Computed values

- B2 CoFe in Pm-3m, cubic, +4.5% biaxial strain in the (110) plane: EAM (force field) elastic strain energy 42.31 meV per atom, mean biaxial stress (tension positive) 11.84 GPa
- Zr₄Hf₅Ti₃V₄ in I4mm, tetragonal: PET-OMat-S (machine-learned potential) cell volume per atom 19.5 Å^3/atom
- InScPt₂Ga₂ in P-3m1, trigonal, at 7.5 GPa: r2SCAN cell volume per atom 16.4 Å^3/atom
- InGaSTe in R3m: r2SCAN+rVV10 calculated minimum direct band gap 0.984 eV
- In₂Ga₂B₄AsP₇ in P1, triclinic, P1 order with 26% unlike pairs: PET-OMat-S (machine-learned potential) (remark: doubtful: a label or description may not fit the structure that was computed) formation energy per atom -0.11 eV/atom
- Sr₂HfSnO₆ in Fm-3m, cubic, at 10 GPa: TASK calculated minimum direct band gap 6.773 eV
- palmierite-type Ba₃Nb₂O₈: revTPSS effective mass of electrons 0.43 m₀
- ZnAl₄As₄Se in R3m, rhombohedral: r2SCAN calculated VBM–CBM gap 1.84 eV
- Nb₃Cu₅ in P4/mmm, tetragonal: PBEsol+DMFT calculated VBM–CBM gap 0.00 eV
- Ta₄AlGe in I422, tetragonal: LDA density of states N(E) averaged over approximately EF ± 0.2 eV 0.602 states/eV per atom
- YV₄Cu₃O₁₂ in Im-3, cubic: PET-OMat-S (machine-learned potential) Hill shear modulus 89.29 GPa, Young's modulus (Voigt–Reuss–Hill average) 233.8 GPa, C11 343.9 GPa, C12 134.5 GPa, C44 80.26 GPa, Hill-averaged Poisson ratio 0.309
- Ni7Pb in Fm-3m: PBEsol+DMFT calculated VBM–CBM gap 0.00 eV
- PbCd₄Se₅ in I-4, tetragonal: PET-OMAD-S (machine-learned potential) min. optical phonon freq. at Γ (imag. as negative) 31.86 cm^-1
- Zn₂N in P4₂/mnm, tetragonal: PET-OMat-S (machine-learned potential) C44 20.19 GPa, Hill-averaged Poisson ratio 0.330, isotropic aggregate VP 4.939 km s⁻¹, shear sound speed (polycrystalline) 2.487 km s⁻¹, Debye temperature from elastic constants 352.5 K
- C2H3AgClN in P21/m, at 0.5 GPa: r2SCAN+D3(BJ) cell volume per atom 12.8 Å^3/atom
- Bi₂TaAsO₈ in P2/c, monoclinic: LC-ωPBE calculated VBM–CBM gap 9.71 eV
- Zr₂PtIr₃Si₄ in P-4m2, tetragonal: SCAN density of states N(E) averaged over approximately EF ± 0.2 eV 0.293 states/eV per atom
- magnesium metagermanate in P2₁/m, monoclinic, +3% uniaxial strain along [010], other dimensions held: SCAN0 calculated minimum direct band gap 6.084 eV; vs measured: unstrained MgGeO3 (Pbca): optical gap = 5.68 eV (polycrystal, 295 K, diffuse reflectance)
- Lu₃ScSb₄ in Pm-3m, cubic: r2SCAN optical reflectance for 589 nm light 41.07 %, RI at 193 nm 1.429, absorption index k at 193 nm 2.001
- Hf4CrN4 in I4/m: PBEsol formation energy per atom -1.58 eV/atom
- Pt₂Cu₂Mn in R-3m, rhombohedral, on the lattice of Pt2Cu2Al: r2SCAN shear sound speed (polycrystalline) 2.267 km s⁻¹, Debye temperature from elastic constants 315.7 K
- BaYb₂NiO₅ in Immm, orthorhombic, +0.75% uniaxial strain along [001]: HSE06 (remark: 4f moments left out) largest on-site spin moment 1.701 Bohr magnetons, elastic strain energy 0.472 meV per atom, uniaxial stress (tension positive) 1.548 GPa
- Cu3Au-type Mn₃Ge, +1.6% biaxial strain in the (111) plane, other dimensions held: r2SCAN Fermi-surface average of vF 3.057 10⁵ m/s, largest on-site spin moment 3.257 Bohr magnetons, elastic strain energy 6.427 meV per atom, mean biaxial stress (tension positive) 4.274 GPa; vs measured: unstrained Mn3Ge (Pm-3m): ordered moment = 0.87 μB (powder, for Mn, saturation magnetisation per Mn)
- InAlPSb in P3m1, trigonal: AM05 min. optical phonon freq. at Γ (imag. as negative) 49.81 cm^-1